DFT results

At the r2SCAN with the gap of HSE06, with independent particles level, Hf2Ni2GaAs [I-42d, no. 122] shows a film's extinction coefficient k at 365 nm of 2.37 and a film's refractive index n at 365 nm of 3.93.

According to r2SCAN meta-GGA, CaSn2N2 [R-3m] has a formation energy of -0.4 eV per atom.

According to r2SCAN meta-GGA, the (114) surface plane of ScCu2Si2 [I4/mmm, no. 139] has a surface energy of 1.6 J/m².

At the r2SCAN meta-GGA level, TlAgPa2N4 [P-3m1, no. 164] shows a formation energy of -1.1 eV per atom.

At the r2SCAN meta-GGA level, yttrium sulfide [C2/m, no. 12] shows a bulk modulus of 53 GPa.

According to r2SCAN+U, ε-ferric oxide has a magnetic moment of 0.0 μB per atom. Experimentally, Fe2O3 (Pna21) has a saturation moment per atom of 0.09378 μB (nanostructure, 5 K, SQUID magnetometry).

At the r2SCAN+rVV10 level, hexagonal ZnIn2S4 [P-3m1] shows a shear modulus of 16 GPa and a Young's modulus of 43 GPa.

At the HSE06+D3 level, MgSeS [R3m] shows a formation energy of -0.9 eV per atom.

At the r2SCAN+rVV10 level, the (010) surface plane of CuPt3O4 [Pmna, no. 53] (remark: may be polar) shows a surface energy of 1.8 J/m².

At the r2SCAN+rVV10 level, NaBaInTe2 [P3m1, no. 156] shows a magnetic moment of 0.0 μB per atom.

At the r2SCAN meta-GGA level, NaTl2BiF6 [P2_1/c, no. 14] shows a formation energy of -2.4 eV per atom.

At the r2SCAN meta-GGA level, Ta9Fe21Al10 [P4/nmm, no. 129] shows a volume of 13 Å³ per atom.

At the DFT (PBEsol) level, the (110) surface plane of In8AsO8 [Fm-3m, no. 225] shows a surface energy of 0.5 J/m².

At the HSE06 hybrid DFT level, Rb2CuPd2S4 [Fmmm, no. 69] shows a calculated least direct gap of 1.55 eV.

At the r2SCAN meta-GGA level, CsCu3Se3 [Pm-3n] shows a volume of 23 Å³ per atom.

At the Boltzmann equation in PET-OMat, on a structure that the potential relaxed and DFT didn't level, Ba6HgMn4O15 [R32, no. 155] (temperature: 300) shows a share of the lattice thermal conductivity that is tunnelling between modes at 300 K by the Boltzmann equation in a learned potential of 37.22 %, a share of the heat-carrying phonons' scattering that is by four-phonon collisions at 300 K by the Boltzmann equation in a learned potential of 13.2 %, a free path beyond which half of the heat is carried at 300 K by the Boltzmann equation in a learned potential of 9.6 nm, a lattice thermal conductivity along a at 300 K by the Boltzmann equation in a learned potential of 0.94 W/(m K), a lattice thermal conductivity along b at 300 K by the Boltzmann equation in a learned potential of 0.94 W/(m K) and a lattice thermal conductivity along c at 300 K by the Boltzmann equation in a learned potential of 1.57 W/(m K).